Calculated properties

DFT-LDA predicts that hexagonal tin phosphide Sn3P4 [No. 176] has a second-order elastic constant C44 of 14.42 GPa, a νH of 0.351, an isotropic aggregate VP of 3.961 km/s, a vt (polycrystal) of 1.896 km/s and a ΘD (elastic) of 209.4 K.
WC predicts that orthorhombic iron nickel boride FeNiB2 [No. 38] ([001]–[010] shear strain: +1.5%) has a N(E) within ~0.2 eV of EF of 0.448 states/eV per atom, a Fermi velocity averaged over the Fermi surface of 3.056 10⁵ m/s, a spin polarisation near the Fermi level of 6.59 % and a maximum local spin moment of 0.947 Bohr magnetons.
PBE+U predicts that Li4Ti5Mn3O16 [Cm] has a cell length a of 10.59 angstrom, a lattice constant b of 5.873 angstrom, a lattice parameter c of 9.658 angstrom and a β (conventional cell) of 92.10 degrees.
MACE-MPA-0 (machine-learned potential) predicts that rhombohedral lead zirconium niobium oxide Pb2ZrNbO6 [No. 160] has a V/N of 15 Å³ per atom.
Measurements on unstrained Li2SiO3 (Cmc21) find a volume of 9.83 Å³/atom (298 K, diffraction). rigid-ion Morse (force field) gives orthorhombic Li2SiO3 [No. 36] (ε_biax = -1.6% in the (100) plane) a V/N of 10 Å³ per atom.
HSE06@PBE gives HfZr2SiO8 [I-4] a calculated band-gap energy of 6.1 eV.
GFN1-xTB (tight binding) predicts that Ti3SnC4 [P-43m] (remark: without LO-TO splitting) has a highest phonon wavenumber at q = 0 (without LO–TO splitting) of 694 cm^-1.
GGA-PBEsol gives monoclinic Ga4N3F3 [No. 5] a calculated minimum direct energy gap of 1.364 eV.
PET-OMAD-S (machine-learned potential) predicts that trigonal ordered Cd0.25Mg0.75S0.75Te0.25 [No. 156] has a V/N of 25 Å³ per atom.
DFT-LDA gives trigonal titanium sulfide TiS2 [No. 164] (ε_biax = +2% in the (0001) plane) a Fermi velocity averaged over the Fermi surface of 3.078 10⁵ m/s, an energy difference ΔE with respect to the unstrained lattice of 8.056 meV atom⁻¹ and an average in-plane stress (tensile positive) of 3.654 GPa.
In the lab, unstrained Pd3Fe (Cu3Au type, Pm-3m) shows a saturation moment per atom of 1 μB (approximate value). WC predicts that L12 Pd3Fe ((001) in-plane biaxial strain of +2.4%, no out-of-plane cell relaxation) has a magnetic moment per atom of 1.1 μ_B/atom.
HSE06@PBE gives a sheet of Bi2Te2Se (+2% biaxial strain in its plane) a calculated band-gap energy of 1.2 eV.
GGA-PBEsol predicts that trigonal manganese cobalt zinc antimonide Mn3Co6Zn2Sb [No. 164] (remark: doubtful) has a N(E) within ~0.4 eV of EF of 0.760 states/eV per atom.
PBE+U predicts that rhombohedral calcium lanthanum iron oxide CaLa2FeO6 [No. 148] (under uniaxial strain of +1% in the [0001] direction) has a magnetic moment per atom of 0.4 μ_B/atom.
GGA-PBE predicts that orthorhombic Nd-Ni-In compound Nd11Ni4In9 [No. 65] has a V/N of 26 Å³ per atom.
HSE06@PBE predicts that trigonal HfSi5C6 [No. 156] has a calculated minimum direct energy gap of 2.092 eV.
EAM (force field) predicts that rhombohedral Pt-Co-Pd compound PtCoPd6 [No. 166] has a second-order elastic constant C11 of 219.7 GPa, a second-order elastic constant C12 of 132.0 GPa, a second-order elastic constant C13 of 99.21 GPa, a second-order elastic constant C33 of 249.4 GPa and a second-order elastic constant C44 of 12.07 GPa.
r²SCAN+rVV10 gives IrCu2Al6 [P2/m] (at 16 GPa) a N(E) within ~0.2 eV of EF of 0.279 states/eV per atom.
revPBE+U gives rhombohedral silver chromium telluride AgCrTe2 [No. 160] (ε_biax = +2% in the (0001) plane) a maximum local spin moment of 3.674 Bohr magnetons.
GGA-PBEsol gives wurtzite AlAs [No. 186] (ε_biax = -3% in the (10-10) plane) an energy difference ΔE with respect to the unstrained lattice of 19.18 meV atom⁻¹ and an average in-plane stress (tensile positive) of -4.524 GPa.
DFT-LDA predicts that rhombohedral nickel oxide NiO2 [No. 166] (starting from the R-3m structure) has a relative energy vs. the I4/m polymorph of -11.84 meV atom⁻¹.
GGA-PBEsol gives monoclinic PdPtGeSi [No. 6] (ε_biax = +1% in the (001) plane) a cell length a of 5.746 angstrom, a lattice constant b of 3.600 angstrom, a lattice parameter c of 6.009 angstrom, a mass density of 10.75 g/cm³, a mean NN distance of 2.465 angstrom and a shortest center-to-vertex distance in the Si coordination polyhedron of 2.411 angstrom.
PBE0@PBE predicts that orthorhombic calcium lead zirconium oxide CaPb2Zr3O9 [No. 38] (under uniaxial strain of +2% in the [010] direction) has a calculated band-gap energy of 5.2 eV.
GGA-PBE gives NaLiTaNbO6 [R3] (-0.5% uniaxial strain along [1-100]) a V/N of 12 Å³ per atom.